{"formula": "hexagonal GaIr2Sn", "sg": "P-6m2", "xc": "PET-OMat-S (machine-learned potential)", "incompressibility [GPa]": 152}
{"formula": "tetragonal Co4FeGa2Zn", "sg": "P4/mmm", "xc": "r²SCAN", "remark": "doubtful", "incompressibility [GPa]": 168}
{"formula": "cubic Cr4HfNb", "sg": "F-43m", "xc": "MACE-MPA-0 (machine-learned potential)", "incompressibility [GPa]": 202}
{"formula": "orthorhombic In2NbO8V", "sg": "Amm2", "case": "(1+1) SL", "xc": "PET-OMAD-S (machine-learned potential)", "incompressibility [GPa]": 75}
{"formula": "wurtzite zinc(II) oxide", "sg": "P63mc", "xc": "r²SCAN", "incompressibility [GPa]": 150, "measured": "bulk modulus 139.4 GPa (adiabatic)"}
{"formula": "orthorhombic BaCaMgSr", "sg": "Pmm2", "case": "(3+3) SL", "xc": "r²SCAN", "incompressibility [GPa]": 15}
{"formula": "tetragonal CoInPdTi", "sg": "P4/nmm", "xc": "PET-OMat-S (machine-learned potential)", "incompressibility [GPa]": 139}
{"formula": "monoclinic Bi2LuO8Y", "sg": "C2", "case": "(1+1) SL", "xc": "GGA-PBEsol", "incompressibility [GPa]": 140}
{"formula": "tetragonal PdPtSi2Zr", "sg": "I-4m2", "xc": "PET-OMAD-S (machine-learned potential)", "incompressibility [GPa]": 177}
{"formula": "rhombohedral CsCu3KP2Rb", "sg": "R-3m", "case": "(2+2) SL", "xc": "PET-OMat-S+D3(BJ) (machine-learned potential)", "incompressibility [GPa]": 27}
{"formula": "trigonal Au2CuNi2PdSn4", "sg": "P3m1", "case": "(1+1) SL", "xc": "PET-OMat-S (machine-learned potential)", "incompressibility [GPa]": 99}
{"formula": "AgGaSeS", "sg": "Pmm2", "case": "1 + 1 superlattice", "xc": "HSE", "incompressibility [GPa]": 60}
{"formula": "rhombohedral AsBiSc2", "sg": "R-3m", "xc": "PET-OMat-S (machine-learned potential)", "incompressibility [GPa]": 69}
{"formula": "orthorhombic GeMn2Pd4Si", "sg": "Amm2", "case": "(1+1) SL", "xc": "MACE-MPA-0 (machine-learned potential)", "incompressibility [GPa]": 125}
{"formula": "ceria (cerium(IV) oxide)", "sg": "Fm-3m", "xc": "GGA-PBEsol", "incompressibility [GPa]": 192, "measured": "bulk modulus 202 GPa (cubic fluorite, high-pressure powder XRD)"}
{"formula": "AgAuIn4", "sg": "P-6m2", "case": "1 + 1 superlattice", "xc": "GGA-PBEsol", "incompressibility [GPa]": 60}
{"formula": "rhombohedral LiNaO6Ta2", "sg": "R3", "case": "(1+1) SL", "xc": "GGA-PBEsol", "incompressibility [GPa]": 119}
{"formula": "orthorhombic AgNi", "sg": "Cmmm", "xc": "EAM (force field)", "incompressibility [GPa]": 114}
{"formula": "orthorhombic Ge2LuY", "sg": "Pbcm", "case": "(2+2) SL", "xc": "GGA-PBEsol", "incompressibility [GPa]": 89}
{"formula": "tetragonal Mo4Nb", "sg": "I4/m", "xc": "SevenNet-0 (machine-learned potential)", "incompressibility [GPa]": 231}
{"formula": "Co2Al2Ge", "sg": "P-3m1", "xc": "SevenNet-l3i5 (machine-learned potential)", "incompressibility [GPa]": 149}
{"formula": "Au2InSn", "sg": "P-6m2", "case": "1 + 1 superlattice", "xc": "WC", "incompressibility [GPa]": 90}
{"formula": "tetragonal FeRuSi4", "sg": "P4/mmm", "case": "(1+1) SL", "xc": "PET-OMat-S (machine-learned potential)", "incompressibility [GPa]": 167}
{"formula": "tetragonal FeNiPtV", "sg": "P4/mmm", "case": "(1+1) SL", "xc": "PET-OMat-S (machine-learned potential)", "incompressibility [GPa]": 210}
{"formula": "orthorhombic Co8NiPd", "sg": "Pmmn", "case": "(2+2) SL", "xc": "MACE-MPA-0 (machine-learned potential)", "incompressibility [GPa]": 193}
{"formula": "PdCd2Cu2Au2", "sg": "Pmm2", "case": "1 + 1 superlattice", "xc": "PET-MAD-S 1.6 (machine-learned potential)", "incompressibility [GPa]": 101}
{"formula": "monoclinic LuS8Ta2Y", "sg": "P2/m", "case": "(1+1) SL", "xc": "SevenNet-0+D3(BJ) (machine-learned potential)", "incompressibility [GPa]": 34}
{"formula": "orthorhombic Co4Si4TiZr", "sg": "Pmmn", "case": "(2+2) SL", "xc": "PET-OMat-S (machine-learned potential)", "incompressibility [GPa]": 173}
{"formula": "hexagonal LiPSr", "sg": "P-6m2", "xc": "PET-OMat-S (machine-learned potential)", "incompressibility [GPa]": 41}
{"formula": "tetragonal Co4IrPtTi2", "sg": "P4/mmm", "case": "(1+1) SL", "xc": "PET-OMat-S (machine-learned potential)", "incompressibility [GPa]": 202}
{"formula": "Ti2Si", "sg": "P4/nmm", "xc": "r²SCAN", "incompressibility [GPa]": 137}
{"formula": "hexagonal CoNiPt", "sg": "P-6m2", "xc": "EAM (force field)", "incompressibility [GPa]": 236}